Formula & Symmetry & System & measured & Method & Result \\
\hline
zinc-blende CdTe & F-43m & +3% biaxial strain in the (001) plane & unstrained CdTe (F-43m): thermal conductivity 0.06 W/(cm K) (300 K), thermal conductivity 0.06 W/(cm K) (298 K, approximate value); unstrained CdTe (sphalerite, F-43m): thermal conductivity 5.85 W/(m K) (300 K) & PET-OMAD-S (machine-learned potential) & mean lattice thermal conductivity at 300 K 6.023 W/(m K); lattice thermal conductivity across the c axis at 300 K 6.186 W/(m K); lattice thermal conductivity along the c axis at 300 K 5.697 W/(m K); mean lattice thermal conductivity at 300 K with a single isotope of each element 6.147 W/(m K) \\
delafossite AlCuO2 & R-3m, #166 & uniaxial strain ε = +1.5% along [11-20] & unstrained AlCuO2 (delafossite, R-3m): thermal conductivity 3.5 W/(m K) (298 K, bulk material), thermal conductivity 3.5 W/(m K) (298 K) & PET-OMAD-S (machine-learned potential) & mean lattice thermal conductivity at 300 K 42.37 W/(m K); lattice thermal conductivity across the c axis at 300 K 38.88 W/(m K); lattice thermal conductivity along the c axis at 300 K 49.37 W/(m K); mean lattice thermal conductivity at 300 K with a single isotope of each element 42.87 W/(m K) \\
CaP2Zn2 & P-3m1, #164 & - & thermal conductivity 3.3 W/(m K) (295 K, experimental lattice thermal conductivity) & PET-MAD-S 1.6 (machine-learned potential) & mean lattice thermal conductivity at 300 K 6.420 W/(m K); lattice thermal conductivity across the c axis at 300 K 7.039 W/(m K); lattice thermal conductivity along the c axis at 300 K 5.183 W/(m K); mean lattice thermal conductivity at 300 K with a single isotope of each element 6.675 W/(m K) \\
zinc-blende BeS & - & - & - & PET-OMAD-S (machine-learned potential) & mean lattice thermal conductivity at 300 K 203.9 W/(m K); mean lattice thermal conductivity at 300 K with a single isotope of each element 226.1 W/(m K) \\
GaN2Sc & R-3m, #166 & - & - & PET-MAD-S 1.6 (machine-learned potential) & mean lattice thermal conductivity at 300 K 4.692 W/(m K); lattice thermal conductivity across the c axis at 300 K 5.528 W/(m K); lattice thermal conductivity along the c axis at 300 K 3.022 W/(m K); mean lattice thermal conductivity at 300 K with a single isotope of each element 4.699 W/(m K) \\
As2BGa & R3m, #160 & - & - & PET-OMat-S (machine-learned potential) & mean lattice thermal conductivity at 300 K 32.24 W/(m K); lattice thermal conductivity across the c axis at 300 K 32.65 W/(m K); lattice thermal conductivity along the c axis at 300 K 31.44 W/(m K); mean lattice thermal conductivity at 300 K with a single isotope of each element 33.11 W/(m K) \\
Al2AsSb & P-4m2 & at 3 GPa & - & PET-OMat-S (machine-learned potential) & mean lattice thermal conductivity at 300 K 36.50 W/(m K); lattice thermal conductivity across the c axis at 300 K 38.39 W/(m K); lattice thermal conductivity along the c axis at 300 K 32.72 W/(m K); mean lattice thermal conductivity at 300 K with a single isotope of each element 37.08 W/(m K) \\
B3 AlP & - & - & thermal conductivity 0.9 W/(cm K) (zincblende) & PET-MAD-S 1.6 (machine-learned potential) & mean lattice thermal conductivity at 300 K 116.0 W/(m K); mean lattice thermal conductivity at 300 K with a single isotope of each element 116.0 W/(m K) \\